Formula	Space group	System	Functional	Remark	Result	experiment
TaWMo2N2	P21/m, no. 11	-	SevenNet-0 (machine-learned potential)	-	volume 12.4 Å³/atom	-
HfSSe	C2/m, no. 12	+3.6% shear deformation between [010] and [100]	PBE+D3(BJ)	without LO-TO splitting	highest zone-center phonon 309 cm-1	-
Fe5B2Si	I4/mcm, no. 140	-	GGA-PBEsol	-	magnetic moment 1.09 μB/atom	saturation moment per atom 1.133 μB (tetragonal Cr5B3 type, ceramic, 5 K, SQUID magnetometry)
Cs4BaBr6	R-3c	+3.6% uniaxial strain along [11-20]	GGA-PBE	-	energy relative to the unstrained cell 1.608 meV/atom; uniaxial stress, positive in tension 0.297 GPa	-
CoCu	Pmmn, no. 59	-	EAM (force field)	-	shear modulus (Hill average) 60.69 GPa; Young's modulus (Hill average) 158.4 GPa; Poisson's ratio (Hill average) 0.305; longitudinal speed of sound in a polycrystal 4.939 km/s; transverse speed of sound in a polycrystal 2.616 km/s; elastic Debye temperature 386.0 K	-
double perovskite Ba2ScTaO6	Fm-3m	-	r²SCAN	-	volume 14.0 Å³/atom	-
H2SeO4	P212121, no. 19	uniaxially strained by +1% along [010]	rev-vdW-DF2	-	energy relative to the unstrained cell -0.002 meV/atom; uniaxial stress, positive in tension 0.361 GPa	-
3R-copper indium oxide	-	+2.25% (11-20) biaxial strain	GGA-PBE	-	calculated band gap 0.21 eV	-
calcium fluoride	P42/mnm, no. 136	-	GGA-PBE	-	electron effective mass 0.60 m_e	-
cubic Ca3PCl3	-	+2.4% shear deformation between [110] and [001]	PET-OMAD-S+D3(BJ) (machine-learned potential)	-	energy relative to the unstrained cell 0.972 meV/atom; shear stress 0.529 GPa	-
Zr2Ag	I4/mmm, no. 139	-	EAM (force field)	doubtful: it relaxed to a cell whose proportions differ from the given one's by over 8%	lowest optical phonon at the zone centre (negative if imaginary) 143.0 cm⁻¹	-
PbGeSe2	P4/mmm, no. 123	-	DFT-LDA	-	formation energy -0.30 eV/atom	-
Cu6STeCl2	C2	-	GGA-PBE	-	density 5.429 g/cm³; mean distance to the nearest neighbour 2.321 Å; lattice constant a 6.501 Å; lattice constant b 6.494 Å; lattice constant c 8.867 Å; β of the conventional cell 91.53 °	-
Li2AuSn	F-43m	-	GGA-PBEsol	-	formation energy -0.56 eV/atom	-
rutile-type iridium oxide	-	-	r²SCAN	-	density of states within about 0.2 eV of the Fermi level 0.491 states/eV per atom; energy relative to the Pa-3 structure -79.44 meV/atom	-
Ru2CuNi	Pmmm, no. 47	-	PW91	-	density of states within about 0.2 eV of the Fermi level 1.158 states/eV per atom; mean Fermi velocity 3.353 10⁵ m/s	-
In2S2Te	I4/mmm, no. 139	-	r²SCAN	-	formation energy -0.15 eV/atom	-
Mg2ZrGeO6	R3, no. 146	-	rigid-ion Morse (force field)	without LO-TO splitting	highest zone-center phonon 816 cm-1	-
tetragonal perovskite lead titanate	-	-	MACE-MPA-0+D3(BJ) (machine-learned potential)	without LO-TO splitting	highest zone-center phonon 713 cm-1	highest zone-centre phonon 626.8 cm⁻¹ (tetragonal perovskite, ceramic, 300 K, unpolarised Raman)
Ge2SbInTe5	P3m1, no. 156	P3m1 atomic arrangement with 30% mixed pairs	r2SCAN+rVV10	-	density 6.378 g/cm³; mean distance to the nearest neighbour 2.912 Å; lattice constant a 4.239 Å; lattice constant c 34.13 Å	Ge2SbInTe5 (trigonal, P-3m1): density 6.4356 g/cm³ (X-ray density from lattice parameters)
LaLuO3	P3m1	-1.6% biaxial strain in the (0001) plane	GGA-PBEsol	-	mean in-plane stress, positive in tension -4.729 GPa	-
CaCdF4	P4/mmm, no. 123	-1.6% (100) biaxial strain	GGA-PBE	-	hole mass (harmonic mean over directions) 2.015 m_e; energy relative to the unstrained cell 3.365 meV/atom; mean in-plane stress, positive in tension -2.144 GPa	-
ordered FeS0.5Se0.5	-	nanosheet, uniaxial strain εxx = -1.5%, x ∥ shortest lattice vector	PBE0	-	calculated band gap 0.00 eV	-
zinc-blende FeN	F-43m	at 12 GPa	DFT-LDA	doubtful	density of states within about 0.2 eV of the Fermi level 0.607 states/eV per atom; mean Fermi velocity 3.891 10⁵ m/s	-